Simulation summary

| formula | symmetry | functional | atomic volume [Å³/atom] | experimental value |
|---|---|---|---|---|
| orthorhombic TaLaO4 | - | GGA-PBE | 14 | volume 13.70 Å³/atom (diffraction) |
| CuPt-ordered In0.5Ga0.5Sb | No. 160 | revPBE | 34 | - |
| hexagonal TiB2 | - | SevenNet-0 (machine-learned potential) | 9 | volume 8.55 Å³/atom (diffraction) |
| Pt2LaB | No. 180 | GGA-PBE | 18 | volume 17.38 Å³/atom (diffraction) |